1. PtCu3 (space group Pm-3m): DFT-PBEsol volume 12.3 Å³/atom
2. Ni₃Zn₃GaSb (space group No. 38): DFT-PBEsol volume 13.4 Å³/atom
3. boron nitride (space group No. 194), NiAs-type before relaxation: DFT (LDA) volume 5.2 Å³/atom [observed: BN (F-43m): volume 5.91 Å³/atom (diffraction)]
4. CoFe (space group No. 25), (001)-plane biaxial strain: -2%: DFT-PBEsol volume 10.6 Å³/atom [observed: unstrained CoFe (Pm-3m): volume 11.66 Å³/atom (diffraction)]
5. elemental manganese (space group No. 69): CHGNet 0.3.0 (machine-learned potential) volume 10.9 Å³/atom [observed: Mn (I-43m): volume 12.21 Å³/atom (298 K, diffraction)]
6. ordered In₀.₂₅Ga₀.₇₅S (space group No. 156): PBE+D3(BJ) volume 22.7 Å³/atom
7. SrIn2 (space group P6/mmm): DFT (r2SCAN) volume 31.1 Å³/atom
8. strontium zirconium trioxide (space group No. 63): DFT-PBEsol volume 13.8 Å³/atom [observed: SrZrO3 (Pnma): volume 13.79 Å³/atom (diffraction)]
9. t-elemental selenium, (0001)-plane biaxial strain: -0.8%: PBEsol+D3 volume 23.4 Å³/atom [observed: unstrained Se (P3121): volume 26.10 Å³/atom (diffraction)]
10. rock-salt lanthanum monoantimonide: PET-OMAD-S (machine-learned potential) volume 34.1 Å³/atom [observed: volume 33.93 Å³/atom (diffraction)]
11. Ti₄B₃C (space group No. 6): DFT-PBE volume 10.3 Å³/atom
12. Na2La2Sn3O10 (space group I4/mmm): DFT (r2SCAN) volume 14.0 Å³/atom
13. WFeCu₂Sb₂ (space group No. 99): PET-OMat-S (machine-learned potential) volume 16.5 Å³/atom
14. Co2Pd (space group P-3m1): EAM (force field) volume 12.6 Å³/atom
15. TaWN₂ (space group No. 156), uniaxial strain ε = -2% along [0001]: DFT (LDA) volume 12.1 Å³/atom
16. ScAlN2 (space group R-3m): DFT-PBEsol volume 9.8 Å³/atom
17. beta-gallium monoselenide (space group No. 194), (0001)-plane biaxial strain: -2.4%: PBE+D3(BJ) volume 23.8 Å³/atom [observed: unstrained GaSe (P63/mmc): volume 24.24 Å³/atom (diffraction)]
18. ordered TiSi₀.₅Ge₀.₅ (space group No. 47), (001)-plane biaxial strain: +1.5%: DFT-PBEsol volume 15.0 Å³/atom
19. ordered Ge₀.₁₂₅Si₀.₈₇₅ (space group No. 146): DFT-PBE volume 18.8 Å³/atom
20. Sn4SSe3 (space group P4/mmm): vdW-DF volume 29.8 Å³/atom
21. tungsten monophosphide (space group No. 187), at 10 gigapascals: PET-OMat-S (machine-learned potential) volume 14.0 Å³/atom [observed: WP (Pnma) at ambient pressure: volume 14.39 Å³/atom (diffraction)]
22. AgScTe₂ (space group No. 122), at 1 gigapascals: DFT-PBE volume 33.7 Å³/atom
23. GdBiV₂O₈ (space group No. 119): DFT-PBE volume 14.4 Å³/atom
24. Dy3CoHg2 (space group Fd-3m): DFT-PBE volume 23.5 Å³/atom